First-principles data

Calculations on TaZrC$_{2}$ (P4/nmm) with DFT-PBEsol yield a phonon contribution to the basal-plane electrical resistivity at 300 K of 20.58 μΩ·cm, a ρ$_{ph}$(300 K) along c of 27.70 μΩ·cm, an electron-phonon interaction constant lambda of 0.519 and an electronic mean free path at T = 300 K of 6.522 nm. Calculations on L12 Tl$_{3}$La (Pm-3m) with PET-OMAD-S (machine-learned potential) yield an atomic volume of 27.7 Å³ per atom. With PBE0@PBE, we obtain for Zn$_{2}$STe (P3m1) (at 1 GPa) a calculated minimum direct band gap of 1.860 eV. With DFT (LDA), we obtain for InAl3P4 (R3m) (on the lattice of InAl3As4) a hole conductivity effective mass (directional harmonic mean) of 0.278 m₀. With DFT-PBEsol, we obtain for WN (P6$_{3}$/mmc) a DOS within ~0.2 eV of E$_{F}$ of 0.657 states/eV per atom, a mean Fermi velocity ⟨v$_{F}$⟩ of 4.423 10⁵ m/s, a polycrystalline shear modulus in the Voigt-Reuss-Hill approximation of 117.4 GPa, a Hill-averaged Young's modulus of 320.4 GPa, an elastic stiffness constant C$_{11}$ of 600.7 GPa and an elastic stiffness constant C$_{12}$ of 281.1 GPa. Experimentally, WN (phase not stated) has a Young's modulus of 390 GPa (single crystal). With DFT-PBEsol, we obtain for Os (P63/mmc) (+1.6% biaxial strain in the (0001) plane) an atomic volume of 14.2 Å³ per atom. When unstrained Os (P63/mmc) is measured, the volume is 13.98 Å³/atom (diffraction). Calculations on InScN$_{2}$ (P-4m2) with DFT-HSE06 yield a calculated minimum direct band gap of 3.031 eV. With optB88-vdW, we obtain for zinc-blende ZnS (F-43m) (-1.5% biaxial strain in the (001) plane) an effective mass of electrons of 0.17 m₀. Measurements on unstrained ZnS (cubic, F-43m) find an electron mass of 0.34 m_e. With PET-MAD-S 1.6+D3(BJ) (machine-learned potential), we obtain for antifluorite Rb$_{2}$S (at 6 GPa) a direction-averaged lattice contribution to the thermal conductivity at 300 K of 3.830 W m⁻¹ K⁻¹ and a lattice thermal conductivity (κ$_{xx}$ + κ$_{yy}$ + κ$_{zz}$)/3 at 300 K with one isotope per element of 3.865 W m⁻¹ K⁻¹. Calculations on ZnO (-2.25% biaxial strain in the (0001) plane, other dimensions held) with GLLB-SC yield an effective mass of electrons of 0.24 m₀. Experiment gives unstrained ZnO (hexagonal (C6v), P63mc) an electron mass of 0.28 m_e (single crystal). With WC, we obtain for Rh$_{3}$Cu (Pm-3m) (remark: doubtful: it includes the strain energy of another functional's geometry) a ΔH$_{mix}$ from the Fm-3m end members Rh and Cu of 113.2 meV per atom. Calculations on NaCl-type LiBr with DFT (LDA) yield a bulk modulus K of 34 GPa. In the lab, it shows a bulk modulus of 23.8 GPa (rocksalt, 293 K).